Calculated properties

According to r2SCAN, LaTh₂Zn₉ in R3̄m has a density ρ of 8.65 g/cm^3, a cohesive energy Ec of 2.71 eV/atom and a density of states at the Fermi level of 0.578 per eV per atom. At the r2SCAN+rVV10 level, GdNi₄P₂ in P4₂/mnm shows a mean atomic volume of 13 Å^3/atom. According to HSE06, Ra₄TiSi₃O₁₂ in P1 has an E_f of -3.0 eV/atom. According to PBE, Zr₂Pt₃Ga₂ in P6₃/mmc has an E_f of -0.9 eV/atom. At the r2SCAN+rVV10 level, NaCl-type SnS shows an E_f of -0.4 eV/atom. In experiments on SnS (Pnma), the formation enthalpy is -0.5275 eV/atom (298 K). According to LDA against the same mixture, Sc₄N₂S₃ in C2/m (compare: mixture) has a ΔE_LDA vs. competing-phase mixture of 61 meV/atom. At the PBE level, ScAl in Fd-3m shows a calculated bandgap energy of 0.0 eV. According to r2SCAN, Mg₂NCl in P6₃/mmc has a density ρ of 2.92 g/cm^3, a formation energy ΔEcp relative to the most competing phases of 5 meV/atom and a cohesive energy Ec of 3.76 eV/atom. At the PBE level, rock-salt TiN in Fm-3m shows a density ρ of 5.37 g/cm^3, a formation energy ΔEcp relative to the most competing phases of -329 meV/atom, a cohesive energy Ec of 7.00 eV/atom and a density of states at the Fermi level of 0.42 per eV per atom. In experiments on it, the density is 5.29 g/cm³ and the cohesive energy is 6.7 eV per atom (rock-salt). According to a Pourbaix diagram (r2SCAN+rVV10, with tabulated energies of ions and oxides), BiInSe₃ in Cmc2₁ has a peak proportion of atoms other than oxygen and hydrogen passing into solution or the gas phase in the −0.7 to 0.7 V window at pH 7 of 60 %, a PBR based on oxygen-containing solid products at the largest decomposition driving force (pH 7, −0.7 to 0.7 V) of 0.8 and a worst-case Pourbaix instability (pH = 7, E = −0.7 to 0.7 V) of 0.67 eV/atom. At the r2SCAN level, Co₅O₉ in Immm shows a maximum local moment m_max of 0.68 Bohr magnetons, a volume magnetization μ0M of 0.36 T, a magnitude of the spin polarization at the Fermi level of 38 % and an E(lowest non-FM order) − E(FM) of 16 meV per magnetic atom. According to r2SCAN, NaLiGeO₃ in Cm has a net magnetization of 0.0 μB per atom. At the LDA level, Y2AlGe2 in Immm shows an E_f of -0.8 eV/atom. At the r2SCAN+rVV10 level, KI in P63/mmc shows a mean atomic volume of 54 Å^3/atom. When KI (Fm-3m) is measured, the volume is 44.09 Å³/atom (diffraction). According to PBE, Ca₂BN₅ in R3̄m has a density ρ of 2.12 g/cm^3, a formation energy ΔEcp relative to the most competing phases of 21 meV/atom and a cohesive energy Ec of 5.29 eV/atom. According to PBE, ScTa₅Pt₂ in P4̄m2 has a mean atomic volume of 18 Å^3/atom.